compound, symmetry, system, experiment, method, remark, result
NiPt5Sb, No. 123, -, -, PBEsol, -, total magnetic moment per atom 0.00 μ_B/atom
Ni2Mn, P-3m1, -, -, r2SCAN, not the ground state; doubtful; without LO-TO splitting, maximum zone-center phonon frequency (no LO-TO splitting) 264 1/cm
FeSi5, No. 140, -, -, r2SCAN, -, volume 12.9 Å³ per atom
HfNi7, No. 187, -, -, SCAN, -, total magnetic moment per atom 0.31 μ_B/atom
Bi2Mn3O2Sr2, No. 139, (100)-layered antiferromagnetic order, -, SOGGA11, doubtful: it includes the strain energy of another functional's geometry, energy difference ΔE with respect to the ferromagnetically initialised state -268.8 meV per Mn atom
BaCaO6Ti2, No. 25, -1.2% biaxial strain parallel to (100), -, HSE06, -, a-axis length 3.910 angstrom; unit-cell parameter b 5.504 angstrom; c-axis length 5.564 angstrom; ρ_calc 5.119 g/cm³; mean NN distance 2.021 angstrom; shortest center-to-vertex distance in the Ca coordination polyhedron 2.436 angstrom
NaAu3ZrTe4, P-42m, -3.6% biaxial strain in the (100) plane, -, DD-r2SCANH, -, theoretical min. direct gap 1.531 eV
MnFe3Ge4, R3, -, -, PET-OMat-S (machine-learned potential), without LO-TO splitting, maximum zone-center phonon frequency (no LO-TO splitting) 302 1/cm
AsRuTe, No. 4, -, -, r2SCAN, -, theoretical min. direct gap 1.123 eV
V2Pt3S4Se6, P3m1, -, -, rev-vdW-DF2, -, E_form -0.53 eV per atom
Al2Cu3GaSe6, No. 5, -, -, rVV10, without LO-TO splitting, maximum zone-center phonon frequency (no LO-TO splitting) 341 1/cm
FHLa2S2, No. 187, -, -, HSE06, -, B0 88 GPa
Au6InSn, Cmmm, -, -, PBEsol, doubtful: two programs disagree under PBEsol, real part of the complex refractive index at 193 nm 1.097
ordered Zr1.5Ti1.5Ga, No. 187, -, -, r2SCAN, -, E_form -0.29 eV per atom
α-tungsten hexachloride, -, -, -, HSE06+D3, -, theoretical min. direct gap 2.868 eV
W3Nb3Pt2, Pmm2, -, -, PBEsol, -, B0 268 GPa
Ag2S3SeSnSr, No. 4, -, -, optPBE-vdW, -, theoretical Eg 0.19 eV
Pt2SiZn, No. 11, -, -, r2SCAN, -, E_form -0.64 eV per atom
AlGaS3, No. 36, -1.5% biaxial strain parallel to (010), -, PET-OMAD-S+D3(BJ) (machine-learned potential), -, strain energy 4.974 meV atom⁻¹; mean in-plane normal stress in the tension-positive convention -2.961 GPa
CaPdSi3, No. 65, -, -, HSE06, -, "near-Fermi-level density of states (DOS, window half-width ≈ 0.2 eV) 0.248 states/eV per atom"
Cd4S3Se4Sn3, No. 160, -, -, PET-OMat-S (machine-learned potential), -, E_form -0.46 eV per atom
Ge2H2O3, No. 148, -, -, DD-RSH-CAM, -, theoretical Eg 8.94 eV
Cu2In2Pd3, No. 12, -, -, BEEF-vdW, -, E_form -0.31 eV per atom
chalcopyrite zinc tin arsenide, No. 122, -, volume = 25.04 Å³/atom (diffraction), HSE06, -, volume 25.5 Å³ per atom
AsBr2Ca3Cl, No. 123, -, -, PBEsol, -, volume 28.0 Å³ per atom
Nb2PtS4Se2, No. 12, +2.4% biaxial strain parallel to (010), -, HSE06+D3(BJ), -, theoretical Eg 0.00 eV
Pb2SeS3, Pma2, -, -, HSE06, -, E_form -0.31 eV per atom
CHfN4Zr4, No. 160, under uniaxial strain of +0.5% in the [1-100] direction, -, MACE-MPA-0 (machine-learned potential), -, volume 12.3 Å³ per atom
FeIrZr2, No. 123, -, -, PBEsol, -, B0 183 GPa
D03 trimanganese silicide, -, "biaxially strained by +1% in the (001) plane, cell otherwise fixed", -, MVS, -, total magnetic moment per atom 1.79 μ_B/atom
CdAlSbSe, R3m, -, -, PET-OMat-S (machine-learned potential), -, VRH shear modulus G 20.77 GPa; Young's modulus (Voigt–Reuss–Hill average) 54.05 GPa; C11 76.11 GPa; C12 30.81 GPa; C13 26.90 GPa; C33 86.73 GPa
Al4IrLu2Ni, No. 38, +3% biaxial strain parallel to (010), -, r2SCAN, -, a-axis length 7.146 angstrom; unit-cell parameter b 3.964 angstrom; c-axis length 10.22 angstrom; ρ_calc 8.131 g/cm³; mean NN distance 2.580 angstrom; shortest center-to-vertex distance in the Ni coordination polyhedron 2.470 angstrom